DFT results

crystal & space group & system & method & remark & result & lab value \\
\hline
HfWN2 (11-20) surface & P-6m2 & 3.7 Å thick layer & DFT (PBEsol) & - & surface energy 1.67 J/m2 & - \\
NiCu (11-20) surface & P-6m2 & 8.6 Å thick layer & PET-OMat-S (machine-learned potential) & - & surface energy 2.09 J/m2 & - \\
Sc2Se2Te & R3m & point defect v(Se)^{0} (3-fold site), (0001)-oriented, in-plane biaxial strain of -1%, supercell size 35 atoms & revPBE & doubtful: the moment doesn't fit the electron count, so bands are partly filled on this k-mesh & net spin moment of the cell 0.750 μB; largest spin moment on one atom 0.215 μB & - \\
TaNb3Co8 & R3m & - & SevenNet-0 (machine-learned potential) & - & shear modulus (Hill average) 53.60 GPa; Young's modulus (Hill average) 147.8 GPa; elastic constant C11 280.2 GPa; elastic constant C12 167.4 GPa; elastic constant C13 159.8 GPa; elastic constant C33 287.4 GPa & - \\
Mg3Zn2CdO6 & P31m & Cu substituting for Zn, 1 in 6 & r2SCAN meta-GGA & - & lattice constant a 5.732 Å; lattice constant c 5.257 Å; mean distance from the doped site to its 4 nearest neighbours 1.970 Å; change in volume per atom -0.102 % & - \\
15R-ZnS & R3m & - & DFT (PBE) & - & volume 20.1 Å³/atom & volume 19.85 Å³/atom (15-layer polytype, diffraction) \\
Ag & C2/m & point defect Pt(Ag), doped with 6.25% platinum & DFT (PBE) & - & density of states within about 0.4 eV of the Fermi level 0.284 states/eV per atom & - \\
ThCr2Si2-type BaRu2As2 (101) surface & I4/mmm & 7.8 Å thick layer & DFT (PBEsol) & - & mean distance to the nearest neighbour 2.591 Å; distance between the film's outermost nuclei 6.661 Å; shortest distance between two atoms 2.367 Å & - \\
Bi2Te3-type In2Te3 & - & 2D sheet, 1 monolayer & DFT-LDA & - & work function 5.49 eV & - \\
TiGeSi (110) surface & F222 & 6.3 Å thick layer & DFT-LDA & doubtful: it includes the strain energy of another functional's geometry & surface energy 1.88 J/m2 & - \\
WSeTe & P-3m1 & 2D sheet, 4 monolayers & HSE06@PBE & - & electron affinity 3.17 eV & - \\
cubic BP (110) surface & - & 7.9 Å thick layer & DFT-LDA & - & ionization energy 5.82 eV & - \\
B3 ZnO (110) surface & - & 9.8 Å thick layer & PBE+D4 & - & electron affinity 4.86 eV & ZnO (P63mc): electron affinity 4.3 eV (n-type) \\
wurtzite AlN (10-10) surface & P6_3mc & 8.1 Å thick layer & PBEsol+D3(BJ) & - & electron affinity 3.17 eV & AlN (wurtzite, P63mc): electron affinity 1.9 eV (298 K) \\
CrSiTe3 & R-3 & - & WC & doubtful: it includes the strain energy of another functional's geometry & formation energy -0.14 eV/atom & - \\
SrAlSnH (11-20) surface & P3m1 & 4.5 Å thick layer & HSE06 hybrid DFT & - & electron affinity 3.19 eV & - \\
CoNiAl2 (010) surface & Pmc2_1 & 4.9 Å thick layer & DFT (PBEsol) & - & mean distance to the nearest neighbour 2.318 Å; distance between the film's outermost nuclei 4.210 Å; shortest distance between two atoms 2.265 Å & - \\
HAlSe2 & Pnma & neutral H vacancy, 32-atom cell, from the pure elements & DFT (PBE) & doubtful: it includes the strain energy of another functional's geometry & formation energy 0.81 eV & - \\
SrCl2 & Pnnm & - & r2SCAN meta-GGA & - & lattice constant a 6.673 Å; lattice constant b 6.735 Å; lattice constant c 4.474 Å; density 2.618 g/cm³; mean distance to the nearest neighbour 2.895 Å; shortest distance between two atoms 2.895 Å & SrCl2 (fluorite, Fm-3m): density 3.052 g/cm³ (300 K, X-ray density) \\
MoNi & - & thin film exposing the (001) face, thickness ≈ 11 Å, indexed as {001} in the underlying tetragonal cell, W substituted for the outermost Mo & DFT (PBEsol) & - & density of states within about 0.2 eV of the Fermi level 1.546 states/eV per atom; largest spin moment on one atom 0.001 μB & - \\
MgZnTe2 & P3m1 & point defect v(Mg)^{0}, 36-atom supercell, referenced to the pure elements & PW91 & doubtful: it includes the strain energy of another functional's geometry & formation energy 3.06 eV & - \\
PbSiN2 & P3m1 & - & PBE+D3(BJ) & - & hole mass (harmonic mean over directions) 0.439 m_e & - \\
Hf3ZrN4 & Pm-3m & - & r2SCAN meta-GGA & - & density of states within about 0.4 eV of the Fermi level 0.293 states/eV per atom & - \\
MgZnSiGeO6 & R3 & - & rigid-ion Morse (force field) & - & shear modulus (Hill average) 89.88 GPa; Young's modulus (Hill average) 234.4 GPa; elastic constant C11 390.5 GPa; elastic constant C12 163.5 GPa; elastic constant C13 91.22 GPa; elastic constant C33 339.1 GPa & - \\
grattarolaite (Fe3PO7) & R3m & point defect v(O)^{0} (3-fold site), 33 atoms/cell & DFT (PBE) & not the ground state & net spin moment of the cell 43 μB; largest spin moment on one atom 4.006 μB & - \\
Mo3ReS7Te & P3m1 & - & r2SCAN+rVV10 & - & lattice constant a 3.185 Å; lattice constant c 25.49 Å & - \\
Zn2SnSiN4 & Pc & point defect Al(Zn) (site 1 of 2), doped with 12.5% aluminum & r2SCAN meta-GGA & - & calculated widest gap near the Fermi level 1.942 eV; calculated gap between filled and empty levels 0.000 eV & - \\
InGa5Se4S2 & Cm & 2D sheet, 2 monolayers & r2SCAN+D3(BJ) & doubtful & electron affinity 3.86 eV & - \\
Hf2ZrTiN4Br4 & Fmm2 & - & DFT-LDA & doubtful: it includes the strain energy of another functional's geometry & energy of mixing from HfZrN2Br2 and HfTiN2Br2 in the Pmm2 structure 0.892 meV/atom & - \\
InGaPSb & R3m & point defect Cd(Ga), doped with 25% cadmium & PW91 & - & density of states within about 0.4 eV of the Fermi level 0.164 states/eV per atom & - \\
monoclinic Nb6C5 (110) surface & C2/m & 13.6 Å thick layer & DFT (PBE) & - & mean distance to the nearest neighbour 2.109 Å; distance between the film's outermost nuclei 12.58 Å; shortest distance between two atoms 2.030 Å & - \\
MgTe (10-10) surface & P6_422 & 10.3 Å thick layer & r2SCAN meta-GGA & - & electron affinity 3.50 eV & - \\